Simulation summary

Within DFT-PBEsol, Sc3Zr2TiCo6 (Cmmm) (biaxial ε_∥ = +2.4%, (001) plane) is found to have a net moment of 0.20 μB per atom.
Within HISS, MgRuO4F (C2/m) is found to have a net moment of 0.14 μB per atom.
cubic perovskite SrFeO3 (Pm-3m) (-3% biaxial strain in the (110) plane) was studied in DFT-HSE06, where its net moment equals 0.80 μB per atom. In experiments on unstrained SrFeO3 (Pm-3m), the saturation moment per atom is 0.7 μB (in a saturating field, 4 K, pulsed-field magnetization along [111]).
Within DFT-PBEsol, NaTlFe2S4 (C2) (remark: doubtful: a reported test of magnetic order or of stability may not show what is said of it) is found to have a net moment of 0.00 μB per atom.
LiBa2TiO6 (Fm-3m) (on the lattice of LiBa2RuO6) was studied in vdW-DF-C09 (remark: doubtful: a missing or small moment may come from starting with too little spin, or none), where its net moment equals 0.00 μB per atom.
Within rVV10, Ti3Ru (Fm-3m) is found to have a net moment of 0.45 μB per atom.
TiFeCoSi (I-4m2) was studied in rVV10, where its net moment equals 0.25 μB per atom. In experiments on TiFeCoSi (F-43m), the saturation moment per atom is 0.3108 μB (magnetometry).
Within SCAN+rVV10, inverse Heusler Fe2CoSi (F-43m) (+1.5% biaxial strain in the (001) plane) is found to have a net moment of 1.26 μB per atom. When unstrained Fe2CoSi (F-43m) is measured, the saturation moment per atom is 1.22 μB (polycrystal, 5 K, SQUID magnetometry at 5 T).
Co2GaGe (Fm-3m) (biaxial ε_∥ = +3%, (001) plane) was studied in DFT-r2SCAN, where its net moment equals 0.37 μB per atom.
Within PBEsol+SOC, Ni10SnGe (C2/m) is found to have a net moment of 0.13 μB per atom.
Within PBEsol+SOC, TiNbF6 (Fm-3m) (remark: doubtful: a missing or small moment may come from starting with too little spin, or none) is found to have a net moment of 0.04 μB per atom.
MgMn5SSe5 (Cm) was studied in DFT-PBEsol (remark: not the ground state), where its net moment equals 1.87 μB per atom.
1T-VSe2 (P-3m1) (-1% uniaxial strain along [0001]) was studied in rVV10, where its net moment equals 0.26 μB per atom.
FeRh2In (P4/mmm) (at 9 gigapascals) was studied in DFT-r2SCAN, where its net moment equals 1.15 μB per atom.
Zr2VMo (R-3m) was studied in rev-vdW-DF2, where its net moment equals 0.00 μB per atom.
L12 NiPt3 was studied in r²SCAN+rVV10 (remark: doubtful), where its net moment equals 0.44 μB per atom.
MnFe2Pb3 (Cmmm) was studied in HSE03, where its net moment equals 1.59 μB per atom.
Within OFR2, Hf2CrN3 (Immm) (biaxial ε_∥ = +0.75%, (001) plane) is found to have a net moment of 0.41 μB per atom.
Within r²SCAN+SOC, MnZnSi (P4/nmm) (remark: not the ground state) is found to have a net moment of 0.74 μB per atom.
Within DFT-HSE06, L12 CrPt3 (Pm-3m) (+0.75% biaxial strain in the (110) plane) is found to have a net moment of 0.88 μB per atom. In experiments on unstrained CrPt3 (Cu3Au type, Pm-3m), the saturation moment per atom is 0.545 μB (0 K, ordered state).
Within r²SCAN+rVV10, ZrCo2As2 (I4/mmm) is found to have a net moment of 0.29 μB per atom.
Within SOGGA, Na2MoBr6 (R-3) (-4.5% uniaxial strain along [11-20], other dimensions held) is found to have a net moment of 0.22 μB per atom.
CuMnAs (P4/nmm) (biaxial ε_∥ = -1%, (001) plane) was studied in BLYP (remark: not the ground state), where its net moment equals 0.86 μB per atom.
ZnSm2Y (P4mm) was studied in HISS, where its net moment equals 3.52 μB per atom.